Calculated properties

Zr_Ba in Ba2SrInO (space group P4/mmm) (1 of 12 replaced) was studied in DFT (r2SCAN), where its length of lattice vector a equals 5.480 angstrom, its c-axis lattice parameter equals 5.144 angstrom, its ⟨dNN⟩ (dopant site, 2-fold coordination) equals 2.090 angstrom and its ΔV_atom/V_atom equals -2.524 %.
Within DFT (r2SCAN), S_As in NiAs-type aluminium arsenide (space group P63/mmc) (5.56% S doping) is found to have a length of lattice vector a of 3.741 angstrom, a c-axis lattice parameter of 5.935 angstrom, a ⟨dNN⟩ (dopant site, 6-fold coordination) of 2.646 angstrom and a ΔV_atom/V_atom of -0.466 %.
Sn_Ga (5-fold site) in La2ZnGa3Al4 (space group P-4m2) (1 of 12 replaced) was studied in DFT (r2SCAN), where its length of lattice vector a equals 4.408 angstrom, its c-axis lattice parameter equals 10.61 angstrom, its ⟨dNN⟩ (dopant site, 5-fold coordination) equals 2.772 angstrom and its ΔV_atom/V_atom equals 1.578 %.
Within DFT (r2SCAN), Mo_Cu in dicopper oxide (space group Pn-3m) (1 of 32 replaced) is found to have a length of lattice vector a of 4.265 angstrom, a ⟨dNN⟩ (dopant site, 2-fold coordination) of 2.093 angstrom and a ΔV_atom/V_atom of 1.326 %.
Within r²SCAN+D3(BJ), Se_Te (site 2 of 4) in W3VS4Te4 (space group P3m1) (1 of 16 replaced) is found to have a length of lattice vector a of 3.334 angstrom, a c-axis lattice parameter of 26.43 angstrom, a ⟨dNN⟩ (dopant site, 3-fold coordination) of 2.446 angstrom and a ΔV_atom/V_atom of -0.554 %.
Within DFT (r2SCAN), Si_B in rubidium tetracyanoborate (space group I41/a) (1 of 4 replaced) is found to have a length of lattice vector a of 7.215 angstrom, a c-axis lattice parameter of 14.60 angstrom, a ⟨dNN⟩ (dopant site, 4-fold coordination) of 1.861 angstrom and a ΔV_atom/V_atom of 2.506 %.
GaAl5N5P (space group Cm) was studied in DFT (r2SCAN), where its length of lattice vector a equals 11.87 angstrom, its lattice parameter b equals 3.239 angstrom and its c-axis lattice parameter equals 7.718 angstrom.
TiMnIrGe (space group F-43m) was studied in DFT (r2SCAN), where its length of lattice vector a equals 5.969 angstrom.
Sb4Se3Te3 (space group Immm) was studied in DFT (r2SCAN), where its length of lattice vector a equals 4.235 angstrom, its lattice parameter b equals 6.170 angstrom, its c-axis lattice parameter equals 22.54 angstrom, its theoretical density equals 6.241 g/cc, its ⟨dNN⟩ equals 2.932 angstrom and its minimum distance between any two atoms equals 2.848 angstrom.
Within DFT (r2SCAN), Mn2Pd3 (space group I4/mmm) (remark: not the ground state) is found to have a length of lattice vector a of 3.064 angstrom and a c-axis lattice parameter of 16.01 angstrom.
Co4NiVS8 (space group R3m) was studied in DFT-PBEsol, where its length of lattice vector a equals 6.696 angstrom and its c-axis lattice parameter equals 15.34 angstrom.
Within DFT-PBEsol, N_O (5-fold site) in sodium monouranate (space group Pbam) (12.5% N doping) is found to have a length of lattice vector a of 5.721 angstrom, a lattice parameter b of 9.708 angstrom, a c-axis lattice parameter of 3.502 angstrom, a mean distance between the dopant and the closest atom of 1.851 angstrom and a ΔV_atom/V_atom of 0.339 %.
Within DFT (r2SCAN), In2AlNP2 (space group Imm2) is found to have a length of lattice vector a of 3.762 angstrom, a lattice parameter b of 3.938 angstrom, a c-axis lattice parameter of 16.01 angstrom, a theoretical density of 4.658 g/cc, a ⟨dNN⟩ of 2.279 angstrom and a minimum distance between any two atoms of 2.035 angstrom.
In experiments on Al2SiO5 (P-1), a = 7.12, b = 7.848, c = 5.574 Å (single crystal, single-crystal X-ray diffraction, on the paper's own axes). kyanite (Al2SiO5) (space group P-1) was studied in DFT (r2SCAN), where its length of lattice vector a equals 5.568 angstrom, its lattice parameter b equals 7.122 angstrom and its c-axis lattice parameter equals 7.851 angstrom.
Within DFT (r2SCAN), Bi_Hf in ScHfN2 (space group P4/mmm) (1 of 8 replaced) is found to have a length of lattice vector a of 3.220 angstrom, a c-axis lattice parameter of 4.537 angstrom, a ⟨dNN⟩ (dopant site, 6-fold coordination) of 2.388 angstrom and a ΔV_atom/V_atom of 2.990 %.
Rh_Si in Nb3Si2 (space group P4/mbm) (1 of 12 replaced) was studied in DFT (r2SCAN), where its length of lattice vector a equals 6.747 angstrom, its c-axis lattice parameter equals 3.509 angstrom, its ⟨dNN⟩ (dopant site, 9-fold coordination) equals 2.671 angstrom and its ΔV_atom/V_atom equals 0.550 %.